{"formula": "Mo2SeTe3", "case": "sheet, +0.5% uniaxial strain in its plane, at right angles to a shortest lattice vector", "xc": "r²SCAN", "remark": "doubtful", "ionization potential [eV]": 4.93}
{"formula": "Hg3SSe2", "sg": "I-4m2, tetragonal", "xc": "r²SCAN", "remark": "without LO-TO splitting", "highest zone-center phonon [cm-1]": 229}
{"formula": "Mg7Ti", "sg": "Fm-3m", "xc": "GGA-PBEsol", "density of states within about 0.2 eV of the Fermi level [states/eV per atom]": 0.603, "spin polarisation near the Fermi level [%]": -41.73, "largest spin moment on one atom [μB]": 0.909}
{"formula": "TlPbI3", "sg": "Pm-3m, cubic", "xc": "GGA-PBEsol", "hole mass (harmonic mean over directions) [m_e]": 0.137}
{"formula": "GeSiN2O", "sg": "Cm, monoclinic", "case": "-2.4% biaxial strain in the (100) plane", "xc": "PET-MAD-S 1.6+D3(BJ) (machine-learned potential)", "energy relative to the unstrained cell [meV/atom]": 12.74, "mean in-plane stress, positive in tension [GPa]": -6.805}
{"formula": "HfGeSi2Se8", "sg": "P3m1, trigonal", "xc": "r²SCAN", "calculated band gap [eV]": 0.00}
{"formula": "Pt3Zn3Sb2", "sg": "Pmm2, orthorhombic", "xc": "GGA-PBEsol", "volume [Å³/atom]": 16.9}
{"formula": "MoRu", "sg": "P-6m2", "case": "+2% uniaxial strain along [11-20]", "xc": "MACE-MPA-0 (machine-learned potential)", "volume [Å³/atom]": 15.0}
{"formula": "Sr3Ga", "sg": "Fm-3m, cubic", "xc": "LDA", "density of states within about 0.2 eV of the Fermi level [states/eV per atom]": 0.816, "mean Fermi velocity [10⁵ m/s]": 3.290}
{"formula": "monoclinic wolframite ScNbO4", "xc": "GGA-PBEsol", "volume [Å³/atom]": 11.5}
{"formula": "beta-SbO2", "sg": "C2/c, monoclinic", "case": "-1.5% uniaxial strain along [100]", "xc": "PET-OMAD-S+D3(BJ) (machine-learned potential)", "energy relative to the unstrained cell [meV/atom]": 2.013, "uniaxial stress, positive in tension [GPa]": -3.483}
{"formula": "CaAl2Ge2", "sg": "P-3m1", "xc": "GGA-PBE", "density of states within about 0.2 eV of the Fermi level [states/eV per atom]": 0.112}
{"formula": "Hf4Zr4C3N5", "sg": "Cm, monoclinic", "xc": "PET-MAD-S 1.6 (machine-learned potential)", "volume [Å³/atom]": 12.2}
{"formula": "WSSe", "sg": "Cm, monoclinic", "case": "-0.8% biaxial strain in the (100) plane", "xc": "LDA", "remark": "doubtful", "electron effective mass [m_e]": 0.45}
{"formula": "BaSrHf2O6", "sg": "P4/mmm", "case": "-1.6% biaxial strain in the (110) plane", "xc": "GGA-PBEsol", "electron effective mass [m_e]": 0.45}
{"formula": "RuSe2", "sg": "Pnnm, orthorhombic", "case": "-0.8% uniaxial strain along [010]", "xc": "GGA-PBEsol", "energy relative to the unstrained cell [meV/atom]": 1.153, "uniaxial stress, positive in tension [GPa]": -2.482}
{"formula": "half-Heusler LuPtBi", "xc": "LDA", "remark": "doubtful", "density of states within about 0.2 eV of the Fermi level [states/eV per atom]": 0.057}
{"formula": "Na2Au2TeSe", "sg": "P4mm, tetragonal", "case": "at 1.5 GPa", "xc": "PET-MAD-S 1.6 (machine-learned potential)", "volume [Å³/atom]": 22.7}
{"formula": "WNb5", "sg": "P2/m", "xc": "GGA-PBEsol", "mean distance from the Nb site to its 8 nearest neighbours [Å]": 2.813}
{"formula": "CdZnSe2", "sg": "R3m, rhombohedral", "case": "+2% biaxial strain in the (0001) plane", "xc": "LDA", "calculated band gap [eV]": 0.61, "expt.": "unstrained CdZnSe2 (alloy, F-43m): band gap = 2.1 eV (experimental value quoted from Adachi's 2009 compilation)"}
{"formula": "IrCo2Cu2Al10", "sg": "P4mm, tetragonal", "case": "+2% biaxial strain in the (001) plane", "xc": "rSCAN", "density of states within about 0.4 eV of the Fermi level [states/eV per atom]": 0.406}
{"formula": "alpha-Cs3Sb2Cl9", "sg": "P321", "case": "-1.5% biaxial strain in the (11-20) plane", "xc": "PBE0@PBE", "calculated band gap [eV]": 3.72, "expt.": "unstrained Cs3Sb2Cl9 (P321): band gap = 2.96 eV (powder, diffuse reflectance)"}
{"formula": "MgSc2Ga2", "sg": "P4/mbm", "case": "+1.5% biaxial strain in the (001) plane", "xc": "SCAN", "volume [Å³/atom]": 19.8, "expt.": "unstrained MgSc2Ga2 (P4/mbm): volume = 20.07 Å³/atom (293 K, diffraction)"}
{"formula": "Cd6SeTe5", "sg": "P3m1, trigonal", "xc": "GGA-PBEsol", "volume [Å³/atom]": 32.8}